First-principles data

Nb$_{2}$AuC (niobium gold carbide) (P6$_{3}$/mmc, no. 194) / r2SCAN / lattice constant a 3.159 Å / lattice constant c 13.85 Å [observed: a = 3.175, c = 14.062 Å (powder, X-ray diffraction)]
sulfur(VI) oxide (P2$_{1}$/c, no. 14), point defect $\mathrm{Sb_{S}}$, 1 in 8 / r²SCAN+D3(BJ) / lattice constant a 5.972 Å / lattice constant b 4.124 Å / lattice constant c 9.061 Å / mean distance from the doped site to its 2 nearest neighbours 1.848 Å / change in volume per atom 1.524 %